crystal, symmetry, case, theory, remark, volume [Å³ per atom], experimental value
PtNiGeSi, Pm, +2% biaxial strain in the (100) plane, DFT (PBEsol), -, 14.3, -
t-HfO2, -, -, PBEsol+U, -, 10.9, HfO2 (P21/c): volume = 11.53 Å³/atom (diffraction)
Y2Zr3Al3, Amm2, -, SevenNet-0 (machine-learned potential), -, 22.6, -
InBiS, "P3m1, #156", -, DFT (PBEsol), -, 24.6, -
PtPd2NiSi4, "Pm, #6", +2% biaxial strain parallel to (001), DFT-LDA, -, 14.0, -
NdNi3C, Pm-3m, at 3 GPa, DFT (PBEsol), -, 12.3, -
NaCaNbBiO6, "F-43m, #216", -, MACE-MPA-0 (machine-learned potential), -, 14.9, -
Ba3ZrTi2O9, Amm2, +2% biaxial strain in the (001) plane, rigid-ion Morse (force field), doubtful, 13.8, -
InBP2, "P3m1, #156", -, PET-OMat-S (machine-learned potential), -, 18.1, -
Ge2ZrSnO6, "Amm2, #38", -, DFT (PBEsol), -, 13.5, -
6H-ZnSe, "P63mc, #186", -, DFT (PBE), -, 23.6, ZnSe (F-43m): volume = 22.55 Å³/atom (diffraction)
wurtzite GaAs, "P63mc, #186", -, PBE+D4, -, 22.7, GaAs (F-43m): volume = 22.59 Å³/atom (diffraction)
TlBi, "Pm-3m, #221", -, PBEsol+SOC, -, 30.1, -
BaSr3Pb4, "Cm, #8", -0.5% biaxial strain parallel to (001), DFT (PBE), -, 38.4, -
TaNbMn4, Amm2, -, DFT (PBE), -, 13.3, -
SrCN2, "R-3m, #166", -, AM05, -, 10.3, -
Pd2LiBi, "P4/mmm, #123", "67% unlike-species pairs, P4/mmm ordering", SevenNet-0 (machine-learned potential), -, 17.8, -
pyrite-type PdSe2, -, -, r2SCAN meta-GGA, -, 20.2, PdSe2 (Pbca): volume = 21.20 Å³/atom (diffraction)
InGaN2, "P3m1, #156", +1% biaxial strain parallel to (10-10), PET-OMat-S (machine-learned potential), -, 14.1, -
Ti2C, "Fd-3m, #227", +1.6% biaxial strain parallel to (110), DFT (PBEsol), -, 13.3, -
WSeTe, "P63mc, #186", -2.25% biaxial strain parallel to (0001), r2SCAN+D3(BJ)-ATM, -, 22.3, -
TaV2MoO6, "R3, #146", -, CHGNet 0.3.0 (machine-learned potential), doubtful: it relaxed to a cell whose proportions differ from the given one's by over 8%, 12.0, -
YAl3O6, "C2/m, #12", -1.2% biaxial strain parallel to (001), r2SCAN meta-GGA, -, 11.2, -
NiAs-type NiSb, -, under uniaxial strain of +2% in the [0001] direction, LAK, -, 18.3, unstrained NiSb (P63/mmc): volume = 17.28 Å³/atom (diffraction)